First-principles data

[DFT (r2SCAN)] TaCoP (space group Pnma): mean atomic volume = 12 Å^3/atom
[DFT (PBEsol)] double perovskite Sr2FeNbO6 (space group I4/m, #87) (remark: not the ground state): mean atomic volume = 12 Å^3/atom
[DFT (LDA)] SrTiIrAl (space group F-43m, #216): mean atomic volume = 17 Å^3/atom
[DFT (r2SCAN)] Mg2SnSiN4 (space group I-42m), at 3 GPa: mean atomic volume = 12 Å^3/atom
[DFT (r2SCAN)] rock-salt MgTe: mean atomic volume = 26 Å^3/atom; vs measured: MgTe (P63mc): volume 32.42 Å³/atom (diffraction)
[vdW-DF] Zn2SnGeO6 (space group R3, #146): mean atomic volume = 11 Å^3/atom
[DFT (LDA)] Ag4SF2 (space group I4/mmm): mean atomic volume = 18 Å^3/atom
[DFT (LDA)] SnGe2SiTe8 (space group P-4, #81): mean atomic volume = 32 Å^3/atom